First-principles data

We ran PBEsol on TaNbS5 (space group I4mm) and found that its volume is 33.6 Å3/atom.
We ran rigid-ion Morse (force field) on tetragonal Zn$_5$MgO$_6$ (space group P$\bar{4}$m2) (-0.75% [100] uniaxial strain) and found that its volume is 11.7 Å3/atom.
When theta-Ga$_2$Cu (biaxially strained by -2.25% in the (001) plane, cell otherwise fixed) is calculated with PBEsol (remark: without LO-TO splitting), the ω$_{max}$(Γ) is 258 cm^-1.
We ran r²SCAN on orthorhombic Sn$_2$NiCu$_2$Ag$_3$ (space group Pmm2) and found that its formation energy from the elements is 0.09 eV per atom.
We ran PET-MAD-S 1.6 (machine-learned potential) on monoclinic Ti$_3$Ta$_2$CN$_4$ (space group Cm) and found that its volume is 10.3 Å3/atom.
When Ti$_2$CS MAX phase is calculated with optB88-vdW, the formation energy from the elements is -1.47 eV per atom.
When trigonal ZrHf$_2$S$_6$ (space group P$\bar{3}$m1) (+0.75% [1$\bar{1}$00] uniaxial strain) is calculated with r2SCAN+D3(BJ), the volume is 22.6 Å3/atom.
When orthorhombic NiPdSi$_2$ (space group Pmc2$_1$) (-1.6% [100] uniaxial strain) is calculated with PBEsol, the a-axis length is 3.322 Å, the b is 5.887 Å, the cell length c is 5.372 Å, the crystal density is 6.997 g/cc, the mean nearest-neighbor separation is 2.327 Å and the minimum first-shell distance around Si is 2.301 Å.
We ran r²SCAN on an ultrathin sheet of ZrHf$_2$S$_4$Se$_2$ (uniaxial strain of +3.2% parallel to the shortest primitive vector) and found that its total energy per atom referenced to zero strain is 9.327 meV/atom and its 2D uniaxial stress σ (positive in tension) is 2.351 N/m.
We ran r²SCAN on smithsonite (ZnCO$_3$) (external pressure of 10 GPa) and found that its calculated minimum vertical band gap is 5.262 eV.
We ran PBE on tetragonal TiNbPb$_2$O$_6$ (space group P4/mmm) (remark: without LO-TO splitting) and found that its ω$_{max}$(Γ) is 588 cm^-1.
We ran MACE-MPA-0 (machine-learned potential) on cubic Mo$_2$NbTi (space group Fm$\bar{3}$m) and found that its formation energy from the elements is -0.10 eV per atom.
We ran PBEsol on cubic Ga$_4$Sb$_3$Bi (space group P$\bar{4}$3m) and found that its DOS near E$_F$ (about ±0.2 eV) is 0.024 states/eV per atom.
When YPd2Si2 (space group I4/mmm) is calculated with PET-MAD-S 1.6 (machine-learned potential), the volume is 16.9 Å3/atom.
We ran r²SCAN on half-Heusler SnPtHf and found that its m$_e$* is 0.76 m_0.
We ran PBEsol on trigonal GeSi$_2$ (space group P$\bar{3}$m1) (-1% biaxial strain parallel to (0001)) and found that its reciprocal of the direction-averaged inverse hole effective mass is 0.176 m_0, its total energy per atom referenced to zero strain is 2.814 meV/atom and its mean in-plane stress σ$_∥$ (positive = tensile) is -2.126 GPa.
When rhombohedral TlYO$_3$ (space group R32) is calculated with PBEsol, the calculated band-gap energy is 1.12 eV.
When rhombohedral Zr$_4$CN$_3$ (space group R$\bar{3}$m) (+1.2% biaxial strain parallel to (0001)) is calculated with PBEsol, the lattice strain Δd/d$_0$ of the (0001) planes is -0.872 %.
When tetragonal Ba$_6$SiGeO$_{10}$ (space group I$\bar{4}$2m) (-1% biaxial strain parallel to (110)) is calculated with MACE-MPA-0 (machine-learned potential), the total energy per atom referenced to zero strain is 1.498 meV/atom and the mean in-plane stress σ$_∥$ (positive = tensile) is -1.366 GPa.
When ZrTi7N8 (space group C2/m) (-1% biaxial strain in the (001) plane) is calculated with PBEsol, the maximum distance from Zr to its first-shell neighbors is 2.180 Å and the lattice strain Δd/d$_0$ of the (001) planes is 0.730 %.
We ran PBEsol on orthorhombic Mo$_3$Hf$_2$SiCN$_3$ (space group Imm2) and found that its volume is 12.5 Å3/atom.
When PbZrO2Se (space group P4/mmm) is calculated with LDA, the calculated band-gap energy is 0.78 eV.
When cubic MnMg$_3$ (space group Pm$\bar{3}$m) is calculated with LDA, the calculated band-gap energy is 0.00 eV.
When monoclinic MoZrTi$_2$Ge$_4$ (space group C2/m) is calculated with MACE-MPA-0 (machine-learned potential) (remark: without LO-TO splitting), the ω$_{max}$(Γ) is 260 cm^-1.
We ran MEAM (force field) on cubic Mn (space group Fm$\bar{3}$m) and found that its structural energy difference relative to the P4132 form is 5.11 meV/atom.
We ran GFN1-xTB (tight binding) on zinc-blende BP (space group F-43m) (+2.25% biaxial strain in the (001) plane) and found that its volume is 12.3 Å3/atom. In the lab, unstrained BP (F-43m) shows a volume of 11.77 Å³/atom (diffraction).
When trigonal ZnMgTe$_2$ (space group P3m1) (+2% biaxial strain parallel to (0001)) is calculated with PBE, the volume is 32.9 Å3/atom.
When InAg3O2 (space group Cmce) is calculated with PBEsol, the DOS near E$_F$ (about ±0.4 eV) is 0.120 states/eV per atom.
We ran PBEsol on Ga2Al2SbAs3 (space group Amm2) (+0.75% uniaxial strain along [010]) and found that its total energy per atom referenced to zero strain is 0.419 meV/atom and its uniaxial stress (+ tensile, − compressive) is 0.736 GPa.
When cubic TiCaLiH$_6$ (space group F$\bar{4}$3m) (in the LiSrTiH$_6$ lattice) is calculated with PBE, the maximum local spin moment is 0.506 μB.
We ran PBE+D3(BJ) on trigonal As$_2$YB$_3$N$_6$ (space group P3m1) and found that its volume is 11.7 Å3/atom.
We ran r²SCAN on monoclinic In$_5$P$_3$As$_2$ (space group Cm) (+2.4% [010] uniaxial strain) and found that its volume is 27.1 Å3/atom.